Compound  experimental value  Functional  Volume per atom [Å^3/atom]
B27-BTi  volume 10.67 Å³/atom (diffraction)  revPBE+D3  10.1